Simulation summary

DFT-PBEsol gives TiNi4 in I4/m an elastic stiffness c33 of 274.6 GPa, an elastic stiffness c44 of 114.5 GPa, a polycrystalline Poisson's ratio ν (Hill average) of 0.339, an isotropic aggregate V_P of 6.143 km s⁻¹, a transverse wave speed c_T in a polycrystalline solid of 3.035 km s⁻¹ and an elastic-constant Debye temperature T_D of 453.8 K.

DFT (r2SCAN) predicts that Sr4Zn in I4/mmm has an elastic stiffness c33 of 29.23 GPa, an elastic stiffness c44 of 10.21 GPa, a polycrystalline Poisson's ratio ν (Hill average) of 0.236, an isotropic aggregate V_P of 3.090 km s⁻¹, a transverse wave speed c_T in a polycrystalline solid of 1.816 km s⁻¹ and an elastic-constant Debye temperature T_D of 168.9 K.

DFT-PBEsol gives ZrTa2Si2 in P4/mbm an elastic stiffness c33 of 309.3 GPa, an elastic stiffness c44 of 134.2 GPa, a polycrystalline Poisson's ratio ν (Hill average) of 0.238, an isotropic aggregate V_P of 5.869 km s⁻¹, a transverse wave speed c_T in a polycrystalline solid of 3.443 km s⁻¹ and an elastic-constant Debye temperature T_D of 448.8 K.

DFT-PBEsol gives Rh2Ga2Ge in P-3m1 an elastic stiffness c33 of 231.7 GPa, an elastic stiffness c44 of 48.51 GPa, a polycrystalline Poisson's ratio ν (Hill average) of 0.364, an isotropic aggregate V_P of 4.955 km s⁻¹, a transverse wave speed c_T in a polycrystalline solid of 2.293 km s⁻¹ and an elastic-constant Debye temperature T_D of 309.2 K.

DFT-PBEsol gives Zr2InGa2 in P4/mbm an elastic stiffness c33 of 172.8 GPa, an elastic stiffness c44 of 104.6 GPa and a polycrystalline Poisson's ratio ν (Hill average) of 0.241.

DFT-PBEsol predicts that Rh4Cu in R-3m has an elastic stiffness c33 of 479.6 GPa, an elastic stiffness c44 of 114.2 GPa, a polycrystalline Poisson's ratio ν (Hill average) of 0.276, an isotropic aggregate V_P of 6.129 km s⁻¹, a transverse wave speed c_T in a polycrystalline solid of 3.408 km s⁻¹ and an elastic-constant Debye temperature T_D of 478.5 K.

DFT-PBEsol predicts that Sc2IrNi3 in R-3m has an elastic stiffness c33 of 307.2 GPa, an elastic stiffness c44 of 71.84 GPa, a polycrystalline Poisson's ratio ν (Hill average) of 0.320, an isotropic aggregate V_P of 5.531 km s⁻¹, a transverse wave speed c_T in a polycrystalline solid of 2.844 km s⁻¹ and an elastic-constant Debye temperature T_D of 393.9 K.

DFT-PBEsol gives Ta8Co in I4/mmm an elastic stiffness c33 of 295.7 GPa, an elastic stiffness c44 of 67.49 GPa, a polycrystalline Poisson's ratio ν (Hill average) of 0.349, an isotropic aggregate V_P of 4.313 km s⁻¹, a transverse wave speed c_T in a polycrystalline solid of 2.079 km s⁻¹ and an elastic-constant Debye temperature T_D of 271.8 K.

DFT-PBEsol gives La2PtSe in P6_3/mmc an elastic stiffness c33 of 140.7 GPa, an elastic stiffness c44 of 25.67 GPa, a polycrystalline Poisson's ratio ν (Hill average) of 0.325, an isotropic aggregate V_P of 3.619 km s⁻¹, a transverse wave speed c_T in a polycrystalline solid of 1.841 km s⁻¹ and an elastic-constant Debye temperature T_D of 203.2 K.

DFT-PBEsol gives Ti4SbN2S in P-6m2 an elastic stiffness c33 of 287.4 GPa, an elastic stiffness c44 of 119.0 GPa, a polycrystalline Poisson's ratio ν (Hill average) of 0.285, an isotropic aggregate V_P of 6.992 km s⁻¹, a transverse wave speed c_T in a polycrystalline solid of 3.832 km s⁻¹ and an elastic-constant Debye temperature T_D of 541.8 K.

DFT (r2SCAN) predicts that NbMoCr2C2 in P4mm has an elastic stiffness c33 of 515.4 GPa, an elastic stiffness c44 of 137.5 GPa, a polycrystalline Poisson's ratio ν (Hill average) of 0.259, an isotropic aggregate V_P of 7.964 km s⁻¹, a transverse wave speed c_T in a polycrystalline solid of 4.545 km s⁻¹ and an elastic-constant Debye temperature T_D of 671.6 K.

DFT-PBEsol gives La8Zn in I4/mmm an elastic stiffness c33 of 46.47 GPa, an elastic stiffness c44 of 22.38 GPa, a polycrystalline Poisson's ratio ν (Hill average) of 0.323, an isotropic aggregate V_P of 2.555 km s⁻¹, a transverse wave speed c_T in a polycrystalline solid of 1.308 km s⁻¹ and an elastic-constant Debye temperature T_D of 138.6 K.

DFT-PBEsol predicts that K3Au3As2 in R-3m has an elastic stiffness c33 of 55.15 GPa, an elastic stiffness c44 of 10.65 GPa, a polycrystalline Poisson's ratio ν (Hill average) of 0.325, an isotropic aggregate V_P of 2.473 km s⁻¹, a transverse wave speed c_T in a polycrystalline solid of 1.259 km s⁻¹ and an elastic-constant Debye temperature T_D of 140.3 K.

DFT-PBEsol gives Nb7Rh6 in R-3m an elastic stiffness c33 of 425.3 GPa, an elastic stiffness c44 of 80.79 GPa, a polycrystalline Poisson's ratio ν (Hill average) of 0.303, an isotropic aggregate V_P of 6.162 km s⁻¹, a transverse wave speed c_T in a polycrystalline solid of 3.278 km s⁻¹ and an elastic-constant Debye temperature T_D of 434.4 K.

DFT-PBEsol gives TaNb3Ru4 in P4/mmm an elastic stiffness c33 of 344.2 GPa, an elastic stiffness c44 of 69.75 GPa, a polycrystalline Poisson's ratio ν (Hill average) of 0.356, an isotropic aggregate V_P of 5.556 km s⁻¹, a transverse wave speed c_T in a polycrystalline solid of 2.624 km s⁻¹ and an elastic-constant Debye temperature T_D of 352.2 K.

DFT-PBEsol gives LaNi4Ge2 in I4/mcm an elastic stiffness c33 of 219.7 GPa, an elastic stiffness c44 of 39.69 GPa, a polycrystalline Poisson's ratio ν (Hill average) of 0.379, an isotropic aggregate V_P of 4.897 km s⁻¹, a transverse wave speed c_T in a polycrystalline solid of 2.160 km s⁻¹ and an elastic-constant Debye temperature T_D of 298.5 K.

DFT-PBEsol predicts that Cu4Al3 in R-3 has an elastic stiffness c33 of 284.2 GPa, an elastic stiffness c44 of 34.98 GPa and a polycrystalline Poisson's ratio ν (Hill average) of 0.374.

WC predicts that HgZnSn2Sb4 in I-4 has an elastic stiffness c33 of 65.21 GPa, an elastic stiffness c44 of 26.53 GPa and a polycrystalline Poisson's ratio ν (Hill average) of 0.314.

hybrid DFT (HSE06) gives Ba2Au4AlGe3 in P-4m2 an elastic stiffness c33 of 103.5 GPa, an elastic stiffness c44 of 44.74 GPa and a polycrystalline Poisson's ratio ν (Hill average) of 0.284.

DFT-PBEsol gives La9Ga4 in I4/m an elastic stiffness c33 of 44.85 GPa, an elastic stiffness c44 of 24.56 GPa, a polycrystalline Poisson's ratio ν (Hill average) of 0.328, an isotropic aggregate V_P of 3.090 km s⁻¹, a transverse wave speed c_T in a polycrystalline solid of 1.565 km s⁻¹ and an elastic-constant Debye temperature T_D of 170.2 K.

Experimentally, TiIrGe (Pnma) has a Debye temperature of 399 K (polycrystal, calorimetric, T^3 term of low-temperature specific heat). DFT (r2SCAN) gives TiIrGe in P-6m2 an elastic stiffness c33 of 356.9 GPa, an elastic stiffness c44 of 64.31 GPa, a polycrystalline Poisson's ratio ν (Hill average) of 0.321, an isotropic aggregate V_P of 5.278 km s⁻¹, a transverse wave speed c_T in a polycrystalline solid of 2.710 km s⁻¹ and an elastic-constant Debye temperature T_D of 366.7 K.

hybrid DFT (HSE06) predicts that HfZrO in P3m1 has an elastic stiffness c33 of 320.1 GPa, an elastic stiffness c44 of 119.8 GPa, a polycrystalline Poisson's ratio ν (Hill average) of 0.241, an isotropic aggregate V_P of 5.754 km s⁻¹, a transverse wave speed c_T in a polycrystalline solid of 3.362 km s⁻¹ and an elastic-constant Debye temperature T_D of 444.2 K.

DFT (r2SCAN) predicts that Sc4AsSe4 in I4/m has an elastic stiffness c33 of 163.4 GPa, an elastic stiffness c44 of 37.17 GPa, a polycrystalline Poisson's ratio ν (Hill average) of 0.219, an isotropic aggregate V_P of 5.236 km s⁻¹, a transverse wave speed c_T in a polycrystalline solid of 3.141 km s⁻¹ and an elastic-constant Debye temperature T_D of 366.7 K.

hybrid DFT (HSE06) gives ScRh2Sn in P4/mmm an elastic stiffness c33 of 223.0 GPa, an elastic stiffness c44 of 59.08 GPa, a polycrystalline Poisson's ratio ν (Hill average) of 0.341, an isotropic aggregate V_P of 5.180 km s⁻¹, a transverse wave speed c_T in a polycrystalline solid of 2.543 km s⁻¹ and an elastic-constant Debye temperature T_D of 334.9 K.